Computed values

With SevenNet-0 (machine-learned potential), we obtain for Cs4SrCaMg2Bi4 in Fmm2 a volume of 44 Å³ per atom. Calculations on In3Ga4P3Sb4 in R3m (uniaxially strained by +1.5% along [0001]) with PET-MAD-S 1.6 (machine-learned potential) yield a volume of 28 Å³ per atom. With r2SCAN, we obtain for MgLa3Ru in Pm-3m (+1% biaxial strain parallel to (001)) a volume of 34 Å³ per atom. With MACE-MPA-0 (machine-learned potential), we obtain for PbMgSn2Te4 in Cmmm a volume of 32 Å³ per atom. With MACE-MPA-0 (machine-learned potential), we obtain for CoPt2Pd in P4/mmm a volume of 15 Å³ per atom. Calculations on Au3Ag4 in Immm with r2SCAN yield a volume of 17 Å³ per atom. Calculations on Mo4Ru5Ag in C2/m with PET-MAD-S 1.6 (machine-learned potential) yield a volume of 15 Å³ per atom. With HSE06, we obtain for VTa2NiSi4 in Pmm2 (3 GPa) a volume of 14 Å³ per atom. Calculations on Li14Mn2O9 in P-3 (+3% biaxial strain parallel to (0001)) with PBEsol yield a volume of 10 Å³ per atom. Calculations on W2RuPt9 in P4/mmm with LDA yield a volume of 15 Å³ per atom. Calculations on Ag3In5 in Cm with HISS yield a volume of 22 Å³ per atom. With SOGGA, we obtain for PdTaF6 in Fm-3m a volume of 19 Å³ per atom. Calculations on Mn2Co4AlSi in R-3m with r2SCAN yield a volume of 11 Å³ per atom. Calculations on Zr2CoNiSi2 in C2/m with HSE12s yield a volume of 15 Å³ per atom. Calculations on Zn5STe4 in I-4 with r2SCAN yield a volume of 27 Å³ per atom. Calculations on cubic SrSnO3 in Pm-3m (+3% biaxial strain in the (111) plane) with BLYP+D3(BJ) yield a volume of 15 Å³ per atom. Experimentally, unstrained SrSnO3 (Pnma) has a volume of 13.13 Å³/atom (diffraction).